Calculated properties

Experimentally, MnSe (P63mc) has a volume of 24.70 Å³/atom (diffraction). MACE-MPA-0 (machine-learned potential) gives MnSe (I$\bar{4}$m2) (remark: doubtful) an average volume per atom of 26.8 Å³ per atom. rigid-ion Morse (force field) gives Ti$_2$ZrGeO$_8$ (P2) an average volume per atom of 11.8 Å³ per atom. rVV10 predicts that Mo$_3$TiS$_8$ (P$\bar{6}$m2) has a softest optical mode frequency at q = 0 (negative if unstable) of 18.70 cm-1. PBEsol predicts that CoPt$_2$CrO$_4$ (C2/m) (-1.5% biaxial strain in the (001) plane) (remark: doubtful) has a net magnetization of 0.37 μB per atom. LDA predicts that ReSnS$_3$Se (P3m1) (remark: doubtful: it includes the strain energy of another functional's geometry) has an E$_{form}$ of -0.24 eV atom⁻¹. In the lab, Sb2Te3 (rhombohedral tetradymite, R-3m) at ambient pressure shows a = 4.256, c = 30.363 Å (300 K, hexagonal setting, powder XRD). In the lab, Sb2Te3 (rhombohedral, R-3m) at ambient pressure shows a density of 6.5 g/cm³. PBE+D3(BJ) gives Sb$_2$Te$_3$ (R$\bar{3}$m) (at 3 GPa) a length of lattice vector a of 4.196 Å, a lattice parameter c of 29.18 Å, a crystallographic density D$_x$ of 7.014 g/cc, a mean nearest-neighbour (NN) spacing of 2.998 Å, a minimum first-shell coordination distance d$_{min}$ of Sb of 2.972 Å and a longest Sb bond length in the first coordination shell of 3.102 Å. SCAN predicts that ZrOs (Pm-3m) has an average DOS within approximately ±0.2 eV of the Fermi level of 0.160 states/eV per atom and a mean Fermi speed of 9.740 10⁵ m/s. GW (G₀W₀@PBE) gives cubic CsO$_4$Cl (F$\bar{4}$3m) a computed min. direct gap of 8.539 eV. PBE predicts that GaTiLa$_2$O$_6$ (P4/mmm) (on the lattice of La2TiScO6) has an average DOS within approximately ±0.2 eV of the Fermi level of 0.292 states/eV per atom, a spin polarisation near the Fermi level of 54.78 % and a largest local spin magnetic moment μ$_{spin}$ of 0.550 μB. PET-OMAD-S (machine-learned potential) predicts that Ge$_2$STe (R$\bar{3}$m) has a bulk modulus of 62 GPa. PBEsol predicts that GaGd (Cmcm) has an average volume per atom of 23.7 Å³ per atom. Experiment gives unstrained Ga0.5In0.5Sb (alloy, F-43m) a band gap of 0.43 eV. revPBE+D3(BJ) gives InGaSb2 (P3m1) (-2% uniaxial strain along [11-20]) a computed band-gap energy of 0.00 eV. Measurements on BaZr0.5Sn0.5O3 (alloy, Pm-3m) at ambient pressure find a band gap of 4.2 eV (UV-vis diffuse reflectance at room temperature). PBE predicts that SnZrBa$_2$O$_6$ (P4/mmm) (at 8 GPa, started as Amm2) has a computed band-gap energy of 3.93 eV. Experimentally, Si (Fd-3m) has a bulk modulus of 97.9 GPa (298 K, adiabatic, Voigt-Reuss-Hill average). GFN1-xTB (tight binding) gives hexagonal diamond Si (P6$_3$/mmc) a bulk modulus of 83 GPa. PBEsol gives a sheet of TiPtSe2Te2 (+2% uniaxial strain along a shortest lattice vector) (remark: doubtful) an electron work function of 4.35 eV. PET-OMat-S (machine-learned potential) gives NiPdSi (F-43m) a softest optical mode frequency at q = 0 (negative if unstable) of 206.6 cm-1. PBE+D3(BJ) predicts that HfZrS4 (P-3m1) (remark: without LO-TO splitting) has an ω$_{max}$(Γ) of 352 cm-1. MACE-MPA-0 (machine-learned potential) predicts that NiCu$_5$Ti$_4$ (P4/mmm) has a second-order elastic constant C$_{11}$ of 132.9 GPa, a second-order elastic constant C$_{12}$ of 138.0 GPa, a second-order elastic constant C$_{13}$ of 116.5 GPa, a second-order elastic constant C$_{33}$ of 131.6 GPa and a second-order elastic constant C$_{44}$ of 67.49 GPa. PET-MAD-S 1.6 (machine-learned potential) gives Ta2Nb4AsP5 (Cm) (-2% uniaxial strain along [010]) a strain energy of 4.592 meV/atom and a σ (uniaxial, tension positive) of -4.561 GPa. PET-OMAD-S (machine-learned potential) predicts that an isolated sheet of MoTe$_2$ (+0.75% uniaxial strain in its plane, at right angles to a shortest lattice vector) has a strain energy of 0.525 meV/atom and a uniaxial stress (tension positive) of 0.623 N/m. PBE gives In2GaAlO6 (P-6m2) (+1% uniaxial strain along [0001]) a mean lateral strain ε$_{lat}$ of -0.295 %. PBE+D3(BJ) gives Ga$_2$Tl$_2$Se$_3$Te (P3m1) (+1.2% uniaxial strain along [11-20]) a strain energy of 0.501 meV/atom and a σ (uniaxial, tension positive) of 0.550 GPa. LDA gives NiW (P4/mmm) (+1.6% biaxial strain in the (001) plane, other dimensions held) (remark: without LO-TO splitting) an ω$_{max}$(Γ) of 210 cm-1. PET-OMat-S (machine-learned potential) predicts that FeCuSe$_2$ (R$\bar{3}$m) (started as R-3m) has an E$_{form}$ of -0.02 eV atom⁻¹. Measurements on CdSe (P63mc) find a band gap of 1.75 eV (n-type). HSE06@PBE gives wurtzite CdSe (P63mc) a computed band-gap energy of 1.29 eV. As measured, unstrained Ru2CeSi2 (ThCr2Si2 type, I4/mmm) has a = 4.192, c = 9.78 Å. PBEsol predicts that Ru$_2$CeSi$_2$ (I4/mmm) (-1% uniaxial strain along [100]) has a lattice parameter c of 9.614 Å, a crystallographic density D$_x$ of 8.011 g/cc, a mean nearest-neighbour (NN) spacing of 2.520 Å, a minimum first-shell coordination distance d$_{min}$ of Si of 2.363 Å, a longest Si bond length in the first coordination shell of 2.519 Å and a mean lateral strain ε$_{lat}$ of 0.363 %. PET-OMat-S (machine-learned potential) gives LiPSe2 (Cc) an average volume per atom of 22.0 Å³ per atom. MACE-MPA-0+D3(BJ) (machine-learned potential) gives LaScTa2O8 (Cm) (remark: without LO-TO splitting) an ω$_{max}$(Γ) of 883 cm-1. WC gives Al$_2$PSb (R3m) (-1% uniaxial strain along [0001]) a harmonic average of the effective mass of holes over crystal directions of 0.218 mₑ. PBEsol predicts that FeBi$_2$ScO$_6$ (R3) (+2.4% uniaxial strain along [0001]) has an average volume per atom of 13.1 Å³ per atom. LDA predicts that SnInAu (Cm) (remark: doubtful) has a mean Fermi speed of 10.88 10⁵ m/s. LDA predicts that SnInZn$_3$Ag$_3$ (Pm) (remark: doubtful: it includes the strain energy of another functional's geometry) has an E$_{form}$ of 0.06 eV atom⁻¹.